Calculated properties

- W8Pt (space group I4/mmm), at 12 GPa: DFT-PBEsol average volume per atom 15 Å3/atom
- TiWO$_{4}$ (space group C2/m, #12): DFT-PBEsol average volume per atom 12 Å3/atom
- Ti$_{2}$SSe$_{3}$ (space group Pmm2, #25): r²SCAN+rVV10 average volume per atom 22 Å3/atom
- PbMgSn$_{3}$Se$_{2}$Te$_{3}$ (space group Amm2, #38), +1% (001) biaxial strain: DFT-PBEsol average volume per atom 29 Å3/atom
- TiIrCoRu (space group F$\bar{4}$3m, #216): DFT-PBEsol average volume per atom 14 Å3/atom
- In4NSb3 (space group R3m): DFT-PBEsol average volume per atom 29 Å3/atom
- BaSnBi$_{2}$ (space group Cmcm, #63), +1% (100) biaxial strain: DFT-r2SCAN average volume per atom 36 Å3/atom
- silver antimony disulfide (space group I4$_{1}$/amd, #141): PET-OMat-S (machine-learned potential) average volume per atom 22 Å3/atom [lab value: AgSbS2 (C2/c): volume 23.17 Å³/atom (diffraction)]
- In2Ga3Al2P7 (space group R3m), -0.75% uniaxial strain along [1-100]: DFT-r2SCAN average volume per atom 22 Å3/atom
- Nb$_{2}$TaSiGe$_{5}$ (space group C2, #5): DFT-PBEsol average volume per atom 16 Å3/atom
- delafossite LaCuO$_{2}$ (space group R$\bar{3}$m, #166), -3% (11$\bar{2}$0) biaxial strain: DFT-PBEsol average volume per atom 17 Å3/atom [lab value: unstrained LaCuO2 (R-3m): volume 18.10 Å³/atom (diffraction)]
- C$_{13}$H$_{10}$N$_{4}$S$_{5}$ (space group C2, #5): r²SCAN+D3(BJ)-ATM average volume per atom 12 Å3/atom
- Co$_{4}$SSe$_{2}$Te (space group C222, #21): DFT-r2SCAN average volume per atom 17 Å3/atom
- TiTcPdAl (space group F-43m): DFT-PBEsol average volume per atom 14 Å3/atom
- TaW$_{3}$S$_{8}$ (space group P$\bar{6}$m2, #187): rev-vdW-DF2 average volume per atom 18 Å3/atom
- InGa$_{3}$B$_{4}$Se$_{8}$ (space group P3m1, #156): MACE-MPA-0+D3(BJ) (machine-learned potential) average volume per atom 21 Å3/atom